{"compound": "Li₂MoO₃(TeO₃)", "space_group": "P2₁/c, monoclinic", "method": "PBE", "volume [Å^3/atom]": 13, "measured": "volume 12.17 Å³/atom (293 K, diffraction)"}
{"compound": "1T-HfTe2", "space_group": "P-3m1", "method": "r2SCAN+rVV10", "calculated band gap [eV]": 0.0}
{"compound": "Co₃O₄", "space_group": "Fd3̄m, cubic", "method": "PBE+U", "lattice parameter along the a axis [Å]": 8.163, "measured": "a = 8.09 Å (H1_1 (spinel type), diffraction)"}
{"compound": "Mn3Ta2O8", "space_group": "I41/a", "method": "PBE0", "lattice parameter along the a axis [Å]": 11.272, "length of lattice vector c [Å]": 9.816, "measured": "a = 11.273 Å (tetragonal anion-deficient fluorite-related, 300 K, powder neutron diffraction)"}
{"compound": "coloradoite (HgTe)", "method": "BLYP", "remark": "without LO-TO splitting", "ω_max(Γ) [1/cm]": 82, "measured": "HgTe (zinc blende, F-43m): highest zone-centre phonon 116 cm⁻¹ (film, 1.5 K, resonant Raman scattering)"}
{"compound": "ZrO₂", "space_group": "P4₂/nmc, tetragonal", "method": "r2SCAN", "remark": "of the electrons alone, at long wavelengths", "n_max − n_min": 0.130, "measured": "ZrO2 (baddeleyite, P21/c): size of the birefringence 0.07 (greatest minus least index)"}
{"compound": "B1 PbSe", "method": "vdW-DF-cx", "C33 [GPa]": 142, "C44 [GPa]": 16.4, "C66 [GPa]": 16.4, "measured": "C44 16.42 GPa (rock salt, 195.8 K)"}
{"compound": "BeAlSiO4(OH)", "space_group": "P21/c", "method": "B3LYP", "C33 [GPa]": 318, "C44 [GPa]": 108, "C66 [GPa]": 81.0}